DFT results

## MoAl [Cmmm, No. 65], +4.5% uniaxial deformation along [100], cell otherwise fixed
PBEsol results
remark: doubtful
average Fermi velocity: 5.786 10⁵ m/s
E$_{strain}$: 25.39 meV per atom

## Ge$_{2}$SbVO$_{6}$ [Amm2, No. 38]
HSE06 results
computed band-gap energy: 2.52 eV

## WMoSSe$_{3}$ [Pmn2$_{1}$, No. 31]
PBE+D3(BJ) results
longest W–X distance (X = first-shell neighbor): 2.530 Å

## cubic calcium titanate
r2SCAN results
atomic volume: 11.5 Å³/atom
observed: CaTiO3 (Pnma): volume = 11.18 Å³/atom (298 K, diffraction)

## VSSe, 2D sheet
RPBE results
remark: doubtful
WF: 4.92 eV

## Ti$_{2}$SiO$_{6}$ [C2, No. 5], ε_[001] = -3%, uniaxial
HSE06 results
computed smallest direct gap: 5.470 eV

## Ag2YAuCl6 [Fm-3m]
SevenNet-0 (machine-learned potential) results
remark: without LO-TO splitting
maximum zone-center phonon frequency (no LO-TO splitting): 307 cm-1

## Rb4VO4 [P-1]
PBE+U results
total magnetic moment per atom: 0.11 μB per atom